evGW0@PBEsol gives Al8N2AsP3Sb2 (space group C2) (fixed Ga8N2AsP3Sb2 cell) a calculated E_g^dir of 1.575 eV and a median optical transition energy of 4.966 eV. GW (G₀W₀@r2SCAN) gives Al3GaMg2O8 (space group R3m) (+2.4% biaxial strain parallel to (10-10)) a calculated E_g^dir of 6.051 eV. r2SCANh gives BaSiOSe2 (space group P212121) (fixed SrSiOSe2 cell) a calculated E_g^dir of 3.896 eV. B1WC predicts that Rb2KCs3Te6 (space group Imm2) has a calculated E_g^dir of 2.094 eV. DFT-PBEsol predicts that Cs2HgSe2 (space group C2/m) has a calculated E_g^dir of 1.684 eV. When Cs2HgSe2 (Pbam) is measured, the band gap is 2.9 eV (powder, diffuse reflectance). GW (G₀W₀@r2SCAN) predicts that F (space group Cmce) has a calculated E_g^dir of 9.456 eV. DFT-HSE06 predicts that ZnBe3S2Te2 (space group P3m1) has a calculated E_g^dir of 1.722 eV. HSE06@PBE gives GaAlAg2S4 (space group I-4) a calculated E_g^dir of 2.691 eV. DFT-r2SCAN predicts that CsRbOsO4 (space group I-4) has a calculated E_g^dir of 1.848 eV. GW (G₀W₀@PBEsol) gives TiMg2O4 (space group Imma) a calculated E_g^dir of 6.479 eV. DFT-PBEsol predicts that KPF6 (space group R-3) (applied [0001]–[11-20] shear of +5.4%) has a calculated E_g^dir of 7.266 eV. DFT-HSE06 predicts that HgCu2SiO4 (space group Pmn21) has a calculated E_g^dir of 0.230 eV. HISS+SOC gives K4Cs2I5Br (space group Amm2) a calculated E_g^dir of 4.835 eV and an orientationally averaged effective hole mass (harmonic average) of 1.016 mₑ. HSE06+D3 predicts that BS (space group P-3m1) has a calculated E_g^dir of 4.475 eV, a Voigt–Reuss–Hill shear modulus of 38.59 GPa, a VRH Young's modulus of 93.23 GPa, an elastic stiffness constant C11 of 317.6 GPa, an elastic stiffness constant C12 of 35.66 GPa and an elastic stiffness constant C13 of 4.68 GPa. HSE03 gives Sc4TeSe5 (space group C2) a calculated E_g^dir of 1.550 eV and a median optical transition energy of 3.968 eV. mBJ gives NaZrPO5 (space group C2/c) a calculated E_g^dir of 5.287 eV. DFT (LDA) predicts that C6H14N4O4S2 (space group P-1) (at 1 GPa) has a calculated E_g^dir of 2.324 eV. DFT-r2SCAN gives ilmenite-type ZnGeO3 (applied [1-100]–[0001] shear of +4.5%) a calculated E_g^dir of 3.262 eV. DFT-HSE06 predicts that CdSr4S5 (space group I4/m) (fixed Sr4PbS5 cell) has a calculated E_g^dir of 2.935 eV. HSE06+D3 gives GaS (space group R-3m) (+2% biaxial strain parallel to (10-10)) a calculated E_g^dir of 2.645 eV, an orientationally averaged effective hole mass (harmonic average) of 0.604 mₑ, an elastic strain energy of 3.599 meV/atom and an average in-plane stress (tensile positive) of 1.527 GPa. Experimentally, GaS (3-layer polytype, R-3m) has a band gap of 2.55 eV (film, room-temperature photoluminescence). WC predicts that CN (space group Pnnm) (at 4 GPa) has a calculated E_g^dir of 4.688 eV. optB88-vdW predicts that PdBaS2 (space group Cmcm) (-2% biaxial strain parallel to (001)) has a calculated E_g^dir of 0.346 eV. DFT (LDA) predicts that alpha-PbO (space group P4/nmm) (+2% axial strain in the [100] direction) has a calculated E_g^dir of 2.190 eV. When unstrained PbO (P4/nmm) is measured, the smallest direct gap is 2.84 eV (300 K, optical absorption). r2SCAN+D3(BJ) gives Mo2ZrSe8 (space group P-3m1) a calculated E_g^dir of 0.496 eV. PBEsol+D3(BJ) gives KPH (space group P1) (+3% axial strain in the [100] direction) a calculated E_g^dir of 1.989 eV. GLLB-SC gives WNbNaO6 (space group P-421m) (+1% biaxial strain parallel to (001)) a calculated E_g^dir of 4.744 eV. DFT-PBEsol gives BaSrBiSbO6 (space group F-43m) a calculated E_g^dir of 2.841 eV. GW (G₀W₀@r2SCAN) gives SnMg2SiN4 (space group I-4) a calculated E_g^dir of 4.016 eV. DFT-HSE06 gives ZnTa2O6 (space group C2) (+2.4% biaxial strain in the (001) plane, other dimensions held) a calculated E_g^dir of 5.536 eV. Measurements on unstrained ZnTa2O6 (Pbcn) find a band gap of 4.36 eV. DFT-HSE06 predicts that Ge2ZrF8 (space group C2/m) has a calculated E_g^dir of 5.683 eV. MS2 predicts that FeSbTe (space group P21/c) (+0.75% axial strain in the [100] direction) has a calculated E_g^dir of 0.601 eV. HSEsol predicts that CI3F3Sn (space group C2/m) has a calculated E_g^dir of 2.769 eV.